GaAl2As3 in P3m1 by HSE06@PBE => calculated band gap Eg 1.89 eV
cubic perovskite lead metastannate in Pm-3m by HSE => calculated band gap Eg 2.60 eV [expt.: PbSnO3 (Fd-3m): band gap 2.8 eV (powder, UV-vis diffuse reflectance)]